Computed values

## Li (space group Fm-3m, No. 225)
PBEsol results
mean density of states in a window of roughly ±0.2 eV centred on E_F: 0.498 states/eV per atom
⟨v_F⟩: 7.954 10⁵ m/s
modulus of rigidity (Hill average): 5.61 GPa
Hill-averaged Young's modulus: 14.82 GPa
elastic stiffness c11: 16.25 GPa
elastic stiffness c12: 12.57 GPa
measured: Li (bcc, Im-3m): shear modulus 4.3 GPa, Young's modulus 11.7 GPa

## Pb3ZrTi2O9 (space group Pmm2, No. 25), +2% isotropic strain within the (001) plane
SevenNet-l3i5 (machine-learned potential) results
average volume per atom: 14 Å^3/atom

## 6H-SiC, -1.2% isotropic strain within the (11-20) plane
PBEsol results
strain perpendicular to the (11-20) plane: 0.461 %

## W (space group Im-3m)
PBEsol results
average volume per atom: 16 Å^3/atom
measured: volume 15.85 Å³/atom (diffraction)

## CdZnAl4O8 (space group F-43m, No. 216)
SevenNet-l3i5 (machine-learned potential) results
remark: without LO-TO splitting
highest Γ-point phonon frequency: 807 cm^-1

## CdZnS2 (space group P3m1, No. 156), -1.2% isotropic strain within the (10-10) plane
r2SCAN results
computed minimum direct energy gap: 1.707 eV

## AlSe, 2D slab, uniaxially strained by +1.5% along a shortest lattice vector
PBEsol+D3(BJ) results
ionization potential: 5.1 eV

## MgAg2GeTe4 (space group I-4, No. 82)
PBEsol results
average volume per atom: 31 Å^3/atom

## WMo6CrN8 (space group Pm), +2% biaxial strain in the (001) plane, other dimensions held
LDA results
mean density of states in a window of roughly ±0.4 eV centred on E_F: 0.487 states/eV per atom
strain energy per atom: 20.11 meV per atom
mean in-plane stress σ_∥ (positive = tensile): 16.47 GPa

## CsAsF6 (space group R-3, No. 148), in the unit cell of RbAsF6
PBE0@PBE results
computed electronic band gap: 9.2 eV

## Cu2TeSe (space group P-6m2, No. 187), (0001) plane strained biaxially by -3%, remaining dimensions unchanged
revPBE results
remark: without LO-TO splitting
highest Γ-point phonon frequency: 175 cm^-1

## Sn3Ge2SiN8 (space group C2/m, No. 12), +2% uniaxial deformation along [001]
PBEsol results
unit-cell edge length a: 10.43 angstrom
b-axis lattice constant: 6.052 angstrom
c-axis lattice parameter: 6.216 angstrom
volumetric mass density: 6.685 g/cc
average nearest-neighbor distance ⟨d_NN⟩: 1.994 angstrom
minimum first-shell distance around N: 1.951 angstrom

## TaPtGe (space group P4/nmm, No. 129), under 6 GPa
PBEsol results
mean density of states in a window of roughly ±0.2 eV centred on E_F: 0.647 states/eV per atom

## In3GaTe4 (space group P3m1, No. 156)
PBE+D3(BJ) results
modulus of rigidity (Hill average): 14.47 GPa
Hill-averaged Young's modulus: 36.20 GPa
elastic stiffness c11: 53.89 GPa
elastic stiffness c12: 17.41 GPa
elastic stiffness c13: 12.63 GPa
elastic stiffness c33: 32.92 GPa

## In2PSb (space group R3m, No. 160)
PET-MAD-S 1.6 (machine-learned potential) results
lowest ω_opt(Γ) (< 0 if imaginary): 43.79 cm^-1

## YTaO4 (space group I-4m2, No. 119)
PBEsol results
average volume per atom: 15 Å^3/atom
measured: YTaO4 (P2/c): volume 12.21 Å³/atom (diffraction)

## PdAg4Cd2Zn (space group R-3m, No. 166)
BLYP results
heat of formation: -0.1 eV/atom

## Eu3La4Pd3 (space group P63mc, No. 186)
PBE+U results
largest on-site spin moment: 6.800 μB

## SnGe2S3 (space group P4/mmm)
MACE-MPA-0 (machine-learned potential) results
heat of formation: -0.2 eV/atom

## TiSiO4 (space group Cmmm, No. 65)
mBJ results
electron band mass: 1.10 m_e

## GeBiGaS4 (space group I-4m2)
PBE results
remark: doubtful
minimum first-shell distance around S: 2.373 angstrom

## CdCo2O3 (space group I-4m2)
PBE results
remark: not the ground state
magnetic moment: 1.0 Bohr magnetons per atom

## HfTi3N4 (space group Cmmm, No. 65)
PBE results
average volume per atom: 10 Å^3/atom

## TaTiC2 (space group P4/mmm, No. 123), +1.6% uniaxial deformation along [100]
PBEsol results
average volume per atom: 11 Å^3/atom